Within PBE, the (001) surface of Ta3Nb2 [C2/m] (10.3 Å film) is found to have a vacuum work function of 3.7 eV.
Within PBE+D3(BJ), a nanosheet of TaSn3Se8 [P2/m] (1 layer) is found to have a vacuum work function of 5.3 eV.
nickel disilicide (111) [Fm-3m] (9.3 Å film) was studied in r²SCAN, where its vacuum work function equals 4.6 eV. In experiments on NiSi2 (Fm-3m), the work function is 5.03 eV.
HfNb3N4 (100) [Imm2] (7.5 Å film) was studied in PBE, where its vacuum work function equals 3.9 eV.
Within PBE, theta-Al2Cu (101) [I4/mcm] (3.7 Å film) is found to have a vacuum work function of 4.4 eV.
SnHfGe2 (11-20) [R3m] (4.3 Å film) was studied in r²SCAN (remark: doubtful: the cells may differ in a second way, such as a distortion that only some of them made, so their differences needn't come from the stated change), where its vacuum work function equals 3.6 eV.
Within PBE, the (10-10) surface of WMoC2 [P-3m1] (5.1 Å film) is found to have a vacuum work function of 4.6 eV.
Within PBE, LaCo2B2 (100) [I4/mmm] (3.6 Å film) is found to have a vacuum work function of 3.3 eV.
A nanosheet of NaTiWO4 [P3m1] (1 layer) was studied in LDA (remark: doubtful), where its vacuum work function equals 6.9 eV.
Within PBEsol, calcium substituting for yttrium (CaY) in a sheet of YInSSe2 (25% Ca) (remark: doubtful) is found to have a vacuum work function of 7.3 eV.
A nanosheet of ZrSeTe [P3m1] (2 layers) was studied in vdW-DF-C09 (remark: doubtful), where its vacuum work function equals 5.0 eV.
trigonal tellurium (10-11) (11.6 Å film) was studied in PBEsol, where its vacuum work function equals 5.2 eV. Measurements on Te (A8, P3121) find a work function of 4.76 eV (photoelectric).
The (001) surface of HfNbO4 [I41/a] (7.8 Å film) was studied in r²SCAN, where its vacuum work function equals 3.6 eV.
Within r²SCAN, CrAu3 (111) [Pm-3m] (7.0 Å film) is found to have a vacuum work function of 4.8 eV.
CoNiCu (110) [Imm2] (10.1 Å film) was studied in optB88-vdW, where its vacuum work function equals 5.1 eV.
Fe2Ni (0001) [P-3m1] (12.3 Å film) was studied in PBE, where its vacuum work function equals 4.0 eV.
Within r²SCAN, lanthanum substituting for strontium (LaSr) in a sheet of Sr2CuO2I2 (25% La) is found to have a vacuum work function of 4.6 eV.
MnFe6 (100) [C2/m] (13.1 Å film) was studied in PBEsol, where its vacuum work function equals 4.4 eV.
Within PBEsol, the (110) surface of CoPd [Pmmm] (4.2 Å film) is found to have a vacuum work function of 5.2 eV.
Within PBEsol, Pb6S5Se (100) [C2/m] (6.3 Å film) is found to have a vacuum work function of 4.2 eV.
Within PBEsol, the (001) surface of Co3Se4 [C2/m] (10.6 Å film) is found to have a vacuum work function of 5.0 eV.
Within optB88-vdW, Ga2Ta3 (100) [P4/mbm] (3.4 Å film) is found to have a vacuum work function of 4.3 eV.
Within PBEsol, rock-salt scandium nitride (001) [Fm-3m] (15.8 Å film) is found to have a vacuum work function of 3.6 eV.
The (001) surface of SrPtIn2 [Cmcm] (12.0 Å film) was studied in PBE, where its vacuum work function equals 3.8 eV.
Sc5N4P (001) [I4/m] (7.1 Å film) was studied in LDA, where its vacuum work function equals 4.2 eV.
body-centered cubic lithium (110) (4.9 Å film) was studied in r²SCAN, where its vacuum work function equals 3.4 eV. Experiment gives Li (Im-3m) a work function of 2.9 eV.
Within PBE, a nanosheet of ordered PtSe1.5Te0.5 [P3m1] (2 layers) (remark: doubtful) is found to have a vacuum work function of 5.1 eV.
Within PBE, a (111)-oriented film of LiCd (about 8 Å thick, with In for the outermost Cd) is found to have a vacuum work function of 4.2 eV.
A (100)-oriented film of TiPt (about 9 Å thick, with Pd for the outermost Pt) was studied in PBEsol, where its vacuum work function equals 4.4 eV.
Within PBE, Ni3Fe (100) [I4/mmm] (7.1 Å film) is found to have a vacuum work function of 4.7 eV.
A (101)-oriented film of BaCu2As2 (about 8 Å thick (on the ordered crystal's own axes), with Bi for the outermost As) was studied in optB88-vdW, where its vacuum work function equals 4.6 eV.
MnP-type nickel monosilicide (110) (7.0 Å film) was studied in r2SCAN+rVV10, where its vacuum work function equals 4.7 eV. In experiments on NiSi (Pnma), the work function is 4.84 eV (approximate value).